Calculated properties

Calculations on a neutral Cu monovacancy in CuI3 in P-1 (32-atom simulation cell) with LDA yield a density of states within about 0.4 eV of the Fermi level of 0.692 states/eV per atom. With HSE, we obtain for Au3Ag5In4 in P3m1 a density of states within about 0.4 eV of the Fermi level of 0.253 states/eV per atom. Calculations on Ti4Co3Ni in Amm2 with GGA-PBEsol yield a density of states within about 0.4 eV of the Fermi level of 0.883 states/eV per atom, a shear modulus (Hill average) of 50.95 GPa, a Young's modulus (Hill average) of 139.9 GPa, a highest zone-centre vibration of the computed cell of 305.8 cm⁻¹, a Poisson's ratio (Hill average) of 0.373 and a longitudinal speed of sound in a polycrystal of 6.060 km/s. Calculations on TaNb3Rh12 in Im-3m with MS1 yield a density of states within about 0.4 eV of the Fermi level of 0.488 states/eV per atom and an energy of mixing from TaRh3 and NbRh3 in the Pm-3m structure of 0.190 meV/atom. Calculations on a neutral Ni-on-Au antisite in Ni3Au2CuSn6 in P-31m (36-atom cell) with BEEF-vdW yield a density of states within about 0.4 eV of the Fermi level of 0.444 states/eV per atom. With GGA-PBEsol, we obtain for a neutral Pd-on-Zr antisite defect in Zr3Co2PdAl3 in P31m (27-atom simulation cell) a density of states within about 0.4 eV of the Fermi level of 0.666 states/eV per atom. With LDA, we obtain for Ni at the Ga position in MnGaGe in P4/nmm (substituted fraction x = 1/8) a density of states within about 0.4 eV of the Fermi level of 0.517 states/eV per atom, a spin polarisation near the Fermi level of -13.63 % and a largest spin moment on one atom of 2.260 μB. With r2SCAN-L, we obtain for Ta4MoW3N4 in I4mm a density of states within about 0.4 eV of the Fermi level of 0.238 states/eV per atom. Calculations on Sc6Pd5In in C2/m with HSE yield a density of states within about 0.4 eV of the Fermi level of 0.514 states/eV per atom. With HISS, we obtain for Cd substituting for Fe in Co2FeSi in Fm-3m (1 in 8) a density of states within about 0.4 eV of the Fermi level of 0.144 states/eV per atom, a spin polarisation near the Fermi level of 48.74 %, a net spin moment of the cell of 42 μB and a largest spin moment on one atom of 3.328 μB. Calculations on Si at the As position in Ta5As2P3 in P-6m2 (substituted fraction x = 1/6) with MGGAC (remark: doubtful) yield a density of states within about 0.4 eV of the Fermi level of 0.244 states/eV per atom. With r²SCAN, we obtain for Ni in Fm-3m a density of states within about 0.4 eV of the Fermi level of 1.218 states/eV per atom, a spin polarisation near the Fermi level of -75.06 % and a largest spin moment on one atom of 0.708 μB. As measured, it has an ordered moment of 0.6 μB (for Ni, reduced to saturation at 0 K). With r2SCAN+SOC, we obtain for a neutral Zn-on-Nb antisite defect in NbZn2Ga in P4/mmm (32-atom simulation cell) a density of states within about 0.4 eV of the Fermi level of 0.259 states/eV per atom. Calculations on NbWMo2Si8 in I4/mmm with MS2 yield a density of states within about 0.4 eV of the Fermi level of 0.226 states/eV per atom. Calculations on a 2D slab of Hf2TaSSe5 with GGA-PBEsol (remark: doubtful) yield a density of states within about 0.4 eV of the Fermi level of 0.368 states/eV per atom. Calculations on a neutral W-on-Mo antisite defect (site 1 of 4) in W3Mo5 in P4mm (32-atom simulation cell) with GGA-PBEsol yield a density of states within about 0.4 eV of the Fermi level of 0.604 states/eV per atom. With r2SCAN+SOC, we obtain for a neutral Pd-on-Pt antisite defect in Pt2Pd7 in P-62m (27-atom simulation cell) a density of states within about 0.4 eV of the Fermi level of 1.604 states/eV per atom. With r²SCAN, we obtain for a neutral Bi monovacancy in Sc2BiTe in R-3m (28-atom simulation cell) a density of states within about 0.4 eV of the Fermi level of 0.638 states/eV per atom. With GGA-PBEsol, we obtain for Ba2Au3Zn4Sn in P-4m2 (remark: doubtful: it relaxed to a cell whose proportions differ from the given one's by over 8%) a density of states within about 0.4 eV of the Fermi level of 0.499 states/eV per atom. With GGA-PBEsol, we obtain for Ni at the Ge position in Fe3Ge in Pm-3m (substituted fraction x = 1/8) a density of states within about 0.4 eV of the Fermi level of 0.798 states/eV per atom, a spin polarisation near the Fermi level of -36.88 % and a largest spin moment on one atom of 2.256 μB. Calculations on Hg at the Au position (site 4 of 7) in Au13Cu3 in Amm2 (substituted fraction x = 1/26) with HSE yield a density of states within about 0.4 eV of the Fermi level of 0.227 states/eV per atom. With vdW-DF-C09, we obtain for In substituting for Mo (site 2 of 2) in TaMo2ReSe8 in Pmm2 (1 in 4) a density of states within about 0.4 eV of the Fermi level of 0.522 states/eV per atom, a net spin moment of the cell of 0.000 μB and a largest spin moment on one atom of 0.000 μB. Calculations on a neutral Hf monovacancy in CaHfCu4Al2 in P-6m2 (32-atom simulation cell) with r2SCAN+SOC yield a density of states within about 0.4 eV of the Fermi level of 0.415 states/eV per atom. With LDA, we obtain for Ge at the Si position (next to 6 Sc and 3 Zr) in ScZrSi in P31m (substituted fraction x = 1/18) a density of states within about 0.4 eV of the Fermi level of 1.107 states/eV per atom.